{"compound": "ZnCd₂F₆", "space_group": "Immm", "method": "LDA", "mean atomic volume [Å^3/atom]": 12}
{"compound": "SnCdAg₂", "space_group": "P3m1", "system": "+1.5% isotropic strain within the (101̄0) plane", "method": "PBE", "mean atomic volume [Å^3/atom]": 22}
{"compound": "Pd₃Pt₅Si₈", "space_group": "Pm", "system": "-1% uniaxial strain parallel to [001]", "method": "PET-OMAD-S (machine-learned potential)", "mean atomic volume [Å^3/atom]": 15}
{"compound": "PbHg3SeTe3", "space_group": "P4/mmm", "system": "at 6 GPa", "method": "PBEsol", "mean atomic volume [Å^3/atom]": 25}
{"compound": "Ge₅Si₉", "space_group": "R3m", "system": "+0.5% isotropic strain within the (101̄0) plane", "method": "Tersoff (force field)", "mean atomic volume [Å^3/atom]": 21}
{"compound": "LaSbN₂Br₂", "space_group": "Pmm2", "method": "PBE+D4", "mean atomic volume [Å^3/atom]": 25}
{"compound": "NaLaHfTiO6", "space_group": "F-43m", "method": "r²SCAN", "mean atomic volume [Å^3/atom]": 13}
{"compound": "L10 PtFe", "space_group": "P4/mmm", "method": "PBEsol", "mean atomic volume [Å^3/atom]": 13, "experiment": "volume 13.70 Å³/atom (diffraction)"}
{"compound": "NbN", "space_group": "I4₁md", "method": "r²SCAN", "mean atomic volume [Å^3/atom]": 11, "experiment": "NbN (Fm-3m): volume 10.52 Å³/atom (diffraction)"}
{"compound": "GaAlSbBi", "space_group": "Pmm2", "method": "PBE", "mean atomic volume [Å^3/atom]": 32}
{"compound": "NiRb₂Te₂", "space_group": "Immm", "system": "-2% uniaxial strain parallel to [010]", "method": "PBE", "mean atomic volume [Å^3/atom]": 35}
{"compound": "Ni₅S₈", "space_group": "C2/m", "system": "-1% isotropic strain within the (001) plane", "method": "MACE-MPA-0 (machine-learned potential)", "mean atomic volume [Å^3/atom]": 16}